Calculated properties

Within GGA-PBE, In (Pm-3m) (at 1 GPa) is found to have a volume of 28.6 Å³ per atom. In the lab, In (I4/mmm) at ambient pressure shows a volume of 26.14 Å³/atom (diffraction).
Ga2B2N3As (P-6m2, hexagonal) was studied in LDA, where its mean electron mass equals 0.16 electron masses.
Within GGA-PBEsol, RbO (P63/mmc, hexagonal) is found to have an energy of formation of -0.99 eV per atom. As measured, Rb2O2 (Immm) has a formation enthalpy of -472 kJ/mol, or -1.223 eV/atom (298 K).
MgZnSeTe (Pmm2, orthorhombic) (+1.5% biaxial strain in the (001) plane) was studied in PET-OMat-S (machine-learned potential), where its volume equals 28.9 Å³ per atom.